When lanthanum sulfide bromide (space group P2_1/c) is calculated with r²SCAN+D4, the net magnetic moment is 0.0 μB/atom.

When Li2NiO2 (space group P-3m1) is calculated with r2SCAN meta-GGA, the mean surface energy of the equilibrium shape is 0.74 J/m², the share of the equilibrium shape on its main form of face is 57 %, the flatness of the equilibrium shape is 1.89, the elongation of the equilibrium shape is 1, the sphericity of the equilibrium shape is 0.80 and the formation energy of a 5 nm particle is -1.595 eV per atom.

We ran PET-MAD, on a structure that it relaxed and DFT didn't on the (201) surface of Th2Ni2In (space group P4/mbm) and found that its adsorption energy of N by a learned potential, which relaxed the structure is -2.13 eV.

We ran r²SCAN+rVV10 on Tl3AsS4 (space group I-43m) and found that its formation energy is -0.3 eV/atom.

We ran HSE06 hybrid DFT on Ca3Sb2 (space group Pnma) and found that its calculated band gap is 1.2 eV.

We ran VASP (PBEsol) on Ir Σ5(310) GB + B and found that its boundary energy is 0.545 J/m², its segregation energy is -1.90 eV per solute, its segregation energy of the least bound solute is -1.90 eV and its boundary expansion is 0.558 Å.

We ran VASP (PBE, full mesh) on a Si layer (4 µm, 6×10^14 cm^-3 doping) with Te–Al defect pairs and found that its first level above the valence edge is 0.866 eV, its last level's depth under the conduction edge is 0.288 eV and its log10 of the dark current is -19.8 A/cm².

We ran r2SCAN meta-GGA on NbMoO2(PO4)2 (space group P4) (remark: the magnetic order is undecided) and found that its largest atomic moment is 0.41 μB, its magnetisation is 0.07 T and its lead of parallel spins over the best other order is 0.0 meV per magnetic atom.

When hydrogen silsesquioxane (space group P321) is calculated with r²SCAN+rVV10, the net magnetic moment is 0.0 μB/atom.

Experimentally, Nb3Au2 (I4/mmm) has a volume of 17.34 Å³/atom (diffraction). We ran r²SCAN+rVV10 on Nb3Au2 (space group I4/mmm) and found that its volume is 18 Å³/atom.

When La2O2Se (space group I4/mmm) is calculated with r2SCAN meta-GGA, the density is 6.24 g/cm³, the energy above competing phases is -114 meV/atom and the cohesive energy is 6.61 eV/atom.

When PbCuOBr (space group P4/nmm) is calculated with HSE06+D3, the formation energy is -0.7 eV/atom.

When 35 nm of Si with 3×10²⁰ cm⁻³ As on 1×10¹⁸ cm⁻³ B, after 0.05 s at 1250 °C is calculated with our DFT code (PBEsol), the drive-in is 6.21 nm, the sheet resistance is 168 Ω/sq, the slope at the junction is 0.878 nm/decade and the active dopant at the surface is 21.2 10¹⁹ cm⁻³.

When 3C-SiC:NV⁻ (3% C-13, 6% Si-29) with one back Sn at an applied strain of (+1.2, +1.2, 0)% is calculated with our DFT code (PBE, 216 sites) and PyCCE, the contact coupling a of ¹³C at C1 is 65.8 MHz, the nuclear memories per centre is 0.984, the Ramsey time T2* is 0.427 µs and the Hahn-echo time T2 is 1.02 ms.

We ran r2SCAN meta-GGA on Na2SnS3 (space group C2/m) and found that its calculated band gap is 2.1 eV.

We ran r²SCAN+rVV10 on AlHF2 (space group Cc) and found that its net magnetic moment is 0.0 μB/atom.